| Compound | Space group | Case | Method | Calculated band gap E_g [eV] | experimental value |
|---|---|---|---|---|---|
| Sb₂Se₂S | R3̄m | - | rev-vdW-DF2 | 0.0 | Sb2Se2S (alloy, Pnma): band gap = 1.25 eV (nanostructure, optical absorption) |
| Ag₂CdGeTe₃Se | P1 | - | HSE06 | 0.9 | - |
| hexagonal antiperovskite Ba₃SbN | - | start: r²SCAN | GW (G0W0@r2SCAN) | 1.6 | - |
| Cu₂ZnSnTeSe₃ | Cm | - | HSE06 | 0.5 | - |
| MgNb2Ru3 | P4/mmm | - | r2SCAN | 0.0 | - |
| Nb₅Se₂S₂ | C2/m | - | r2SCAN | 0.0 | - |
| Pb₂HfZrO₆ | Cm | - | r2SCAN | 3.1 | - |
| Cu₁₆Zn₈Sn₇ReS₃₂ | I4̄ | - | HSE06 | 0.9 | - |